| Formula | Space group | System | experiment | Method | Remark | Calculated Eg [eV] |
|---|---|---|---|---|---|---|
| WSSe | Pnnm | atomically thin sheet, layer number N = 1 | WSSe (P3m1): optical gap 1.89 eV (film, 1 layer, 4 K, reflectance contrast and photoluminescence) | mTASK | - | 1.92 |
| TaNbMnB₄ | Imm2 | - | - | hybrid DFT (HSE06) | - | 0.00 |
| RhPtO2 | R-3m | - | - | hybrid DFT (HSE06) | - | 0.00 |
| Zr₄IrGa | I422 | (100) slab, film thickness 9.9 Å | - | hybrid DFT (HSE06) | - | 0.00 |
| CaPdAlSi2 | I-4m2 | (100) surface, 8.1 Å film | - | hybrid DFT (HSE06) | - | 0.00 |
| Ca2Bi2TeSe3Br2 | Cm | - | - | hybrid DFT (HSE06) | - | 2.20 |
| chalcopyrite CdSiP₂ | - | - | band gap 2.15 eV (chalcopyrite) | vdW-DF2 | - | 1.17 |
| Cr₃N | P6₃22 | (112̄0) slab, film thickness 11.5 Å | - | HSE12s | - | 0.00 |
| TiTaB₃ | Cmcm | (001) slab, film thickness 7.7 Å | - | PBEsol+DMFT | - | 0.00 |
| MoPt₃ | I4/mmm | (100) slab, film thickness 7.7 Å | - | hybrid DFT (HSE06) | - | 0.00 |
| KTaO₃ | Amm2 | - | KTaO3 (perovskite, Pm-3m): band gap 3.5 eV (approximate) | hybrid DFT (HSE06) | - | 3.52 |
| In₄GaTe₄Se | Imm2 | (100) slab, film thickness 4.3 Å | - | hybrid DFT (HSE06) | - | 0.00 |
| Mg3SSe2 | Immm | - | - | DFT (r2SCAN) | - | 2.68 |
| CaAuZn2Ga | Fmm2 | - | - | r2SCAN+SOC | - | 0.00 |
| Ti₃Re₈Al | P3m1 | - | - | LAK | - | 0.00 |
| BaMgF4 | Cmcm | - | BaMgF4 (Cmc21): optical gap 9.5 eV (absorption onset from transmission and excitation spectra) | HISS+SOC | - | 10.35 |
| Ba7PbSi4O16 | Pm | - | - | hybrid DFT (HSE06) | - | 5.76 |
| VRu2Ni | P4/mmm | - | - | DFT (LDA) | - | 0.00 |
| RhPt3 | I4/mmm | (100) surface, 3.9 Å film | - | DFT (r2SCAN) | - | 0.00 |
| MoAl | P4/nmm | (100) surface, 8.0 Å film | - | DFT-PBEsol | - | 0.00 |
| BaMgAu₂Zn₂ | P3̄m1 | (101̄0) slab, film thickness 11.7 Å | - | hybrid DFT (HSE06) | - | 0.00 |
| U₃ReO₁₂ | Im3̄m | - | - | PBEsol+U | doubtful | 0.00 |
| ScRuPtSn | I4̄m2 | (100) slab, film thickness 10.7 Å | - | hybrid DFT (HSE06) | - | 0.00 |
| Li₂MgIn | Fm3̄m | (110) slab, film thickness 11.7 Å | - | DFT-PBEsol | - | 0.00 |
| Sr₂MgSn | Fm3̄m | - | - | DFT (LDA) | - | 0.00 |
| Ti5ZnGa2 | I4/mmm | (100) surface, 6.0 Å film | - | DFT-PBEsol | - | 0.00 |
| ZrInTe | I4/mmm | (100) slab, film thickness 4.0 Å | - | HSE12s | - | 0.00 |
| PtAl4Ga | P4/mmm | - | - | HISS | - | 0.00 |
| CrCl₃ | - | atomically thin sheet | - | hybrid DFT (HSE06) | - | 4.11 |
| TiP4 | C2/c | - | - | hybrid DFT (HSE06) | - | 0.00 |
| ZrPtPd₂ | Cmcm | (001) slab, film thickness 9.2 Å | - | hybrid DFT (HSE06) | - | 0.00 |
| La₃Pd₂NiSn₃ | P6̄2m | (101̄0) slab, film thickness 19.7 Å | - | HSE12s | - | 0.00 |